Simulation summary

We ran the RPA on the rivals' mixture (on r2SCAN's orbitals) on rhombohedral Hf2N3H2 (#166) and found that its RPA energy with respect to decomposition products is 87 meV/atom.

When monoclinic Mg25SnSe27 (#8) is calculated with r2SCAN+rVV10, the compression modulus is 45 GPa.

When tetragonal Sr6AlZr2Ge2TaO18 (#87) is calculated with r2SCAN meta-GGA, the volume per atom is 12 Å^3/atom.

When triclinic Mg11GaSe8S4 (#1) is calculated with HSEsol, the calculated Eg is 1.6 eV.

When H_i in cubic Yb6Ni16Si7 (#225) is calculated with r2SCAN meta-GGA, the binding energy of a single interstitial H atom is 1.38 eV, the volume occupied by a single inserted H atom is -2.0 Å³ and the net spin moment change of the simulation cell after inserting one hydrogen atom is 0.69 Bohr magnetons.

When monoclinic NaInSiO3 (#9) is calculated with HSE06 hybrid DFT, the calculated Eg is 1.7 eV.

We ran r2SCAN meta-GGA on hexagonal Ta4C3N (#194) and found that its E_form is -0.8 eV per atom.

When monoclinic FePSe (#14) is calculated with r2SCAN meta-GGA, the E_form is -0.3 eV per atom.

When Lu2Si2O7 (C2/m) is measured, the Young's modulus is 178 GPa. We ran r2SCAN meta-GGA on monoclinic Lu2Si2O7 (#12) and found that its modulus of elasticity in shear is 70 GPa and its Young modulus is 184 GPa.

We ran r2SCAN meta-GGA on V14N15 (P-6m2) and found that its mean surface energy of the equilibrium morphology is 1.14 J m⁻², its surface area fraction of the dominant form on the equilibrium crystal shape is 73 % and its elongation of the equilibrium crystal habit is 1.

When Sr5CuO3(O2)3 (P2/m) is calculated with r2SCAN+U+rVV10, the calculated Eg is 1.8 eV.

We ran r2SCAN meta-GGA on orthorhombic V3Pd22In7 (#65) (remark: the magnetic order is undecided) and found that its maximum local magnetic moment is 1.39 Bohr magnetons, its saturation magnetic polarisation Js is 0.00 T and its magnitude of the spin polarisation P at the Fermi energy is 0.00 %.

When tetragonal RhCu12Ga3 (#123) is calculated with r2SCAN meta-GGA, the net magnetization is 0.0 Bohr magnetons per atom.

We ran r2SCAN meta-GGA on tetragonal Ti5Os2O2 (#139) and found that its E_form is -1.6 eV per atom.

We ran HSE06 hybrid DFT on Hg10GeTcSe4S8 (P1) and found that its calculated Eg is 0.6 eV.

When cubic GdLu3O6 (#206) is calculated with HSE06 hybrid DFT, the calculated Eg is 5.3 eV.

When hexagonal NaZr4Al3C5Bi2 (#187) is calculated with r2SCAN meta-GGA, the net magnetization is 0.0 Bohr magnetons per atom.

We ran HSE06 hybrid DFT on tetragonal MgCdSe2 (#115) and found that its calculated Eg is 2.5 eV.

When orthorhombic CsYSiS4 (#19) is calculated with r2SCAN meta-GGA, the modulus of elasticity in shear is 14 GPa and the Young modulus is 35 GPa.

When cubic Ra2Pa2O7 (#227) is calculated with r2SCAN meta-GGA, the calculated Eg is 1.1 eV.

Experiment gives BaAl2Si2O8 (phase not stated) a formation enthalpy of -4222.1 kJ/mol (298 K). We ran DFT (PBEsol) on celsian (BaAl2Si2O8) and found that its E_form is -3.1 eV per atom.

We ran r2SCAN meta-GGA on monoclinic KHf20Ta6C24Se4 (#10) and found that its E_form is -1.0 eV per atom.

We ran HSE06 hybrid DFT on cubic Cs2LiGe3As (#198) and found that its net magnetization is 0.0 Bohr magnetons per atom.

We ran PET-MAD, in a cluster expansion on structures that the potential relaxed and DFT didn't on orthorhombic Pt3GaSi5 (#44) (pair: Ga Si) and found that its anti-site defect concentration at T = 1000 K (MLIP-trained CE) is 83.3 % and its cluster-expansion ordering energy based on a machine-learned interatomic potential is 2 meV/atom.

When tetragonal Bi2Mg4Al8Te13 (#82) is calculated with r2SCAN+rVV10, the volume per atom is 32 Å^3/atom.

We ran r2SCAN+rVV10 on trigonal CsSc9Te12 (#162) and found that its mass per unit volume is 4.74 g/cm3, its formation energy with respect to competing phases is 41 meV/atom, its cohesive energy is 4.54 eV per atom and its N(EF) is 0.42 per eV per atom.

We ran r2SCAN meta-GGA on TiTaAuN (P63mc) and found that its E_form is -0.9 eV per atom.

We ran r2SCAN meta-GGA on a (10-1) slab of monoclinic GaV3O9 (#15) and found that its surface energy per unit area is 0.5 J m⁻².

We ran r2SCAN meta-GGA on cubic Na3Ga3As4O12 (#220) and found that its modulus of elasticity in shear is 16 GPa and its Young modulus is 44 GPa.

We ran r2SCAN, against HSE06's band edges on K_Ba in rhombohedral Ba2InPaO6 (#148) and found that its donor level below the CBM is 4.92 eV, its acceptor transition level of the dopant relative to the valence-band maximum is 0.28 eV and its trap depth of the deepest defect level, relative to the nearest band edge is 0.28 eV.

We ran HSE06 hybrid DFT on Cd2SiO4 (R-3) and found that its calculated direct gap Eg^dir is 3.35 eV and its calculated band gap including spin-orbit coupling is 3.35 eV.

We ran HSE06 hybrid DFT on Cs2GeTe3 (C2/m) and found that its E_form is -0.8 eV per atom.